DFT results

Q: What does r2SCAN give for Ti4TaPd3 (P4/mmm, #123)?
A: The density is 8.977 g/cm³, the mean distance to the nearest neighbour is 2.781 Å, the lattice constant a is 2.885 Å, the lattice constant c is 15.37 Å and the mean distance from the Ta site to its 12 nearest neighbours is 2.899 Å.

Task: estimate the r²SCAN+D3(BJ) result for ZrMoS4 (Pm, #6) (remark: without LO-TO splitting).
Answer: top optical phonon 391 cm-1

Task: estimate the r2SCAN result for Au5Sn (C2).
Answer: volume 18.4 Å³/atom
When Au5Sn (R32) is measured, the volume is 17.88 Å³/atom (diffraction).

Q: What does PBEsol give for Ba2SrInC (P4/mmm)?
A: The resistivity times mean free path, ρλ (along c) is 12.94 10⁻¹⁶ Ω m².

Q: What does r²SCANh give for tetragonal strontium tungstate?
A: The computed smallest direct gap is 5.774 eV.

Task: estimate the DD-r²SCANH result for Li2BaSnO4 (I-42m, #121).
Answer: computed smallest direct gap 5.771 eV

Task: estimate the PBEsol result for GaSb4P2As3 (Imm2, #44) (remark: without LO-TO splitting).
Answer: top optical phonon 334 cm-1

Task: estimate the PET-OMat-S (machine-learned potential) result for VRuPt2 (P4/mmm).
Answer: lowest optical phonon at the zone centre (negative if imaginary) 79.50 cm⁻¹

Task: estimate the LDA result for YSc2Ga2N5 (I4/mmm, #139) (in the YSc2In2N5 lattice).
Answer: density of states within about 0.2 eV of the Fermi level 0.067 states/eV per atom

Task: estimate the r2SCAN result for MgCeSn (I4/mmm, #139).
Answer: energy of formation -0.59 eV/atom

Q: What does PET-OMAD-S (machine-learned potential) give for PdAgZnIn (F-43m, #216) (remark: without LO-TO splitting)?
A: The top optical phonon is 161 cm-1.

Q: What does PBEsol give for CaMgAl2 (Fm-3m, #225)?
A: The bulk modulus is 44 GPa.